Calculated properties

[PET-OMAD-S+D3(BJ) (machine-learned potential)] o-hafnium(IV) oxide in Pca2_1, #29, at 5 GPa: cell volume per atom = 10.5 A^3/atom; vs lab value: HfO2 (P21/c) at ambient pressure: volume 11.53 Å³/atom (diffraction)
[r2SCANh] Cs2SnH6 in P-3m1: cell volume per atom = 18.1 A^3/atom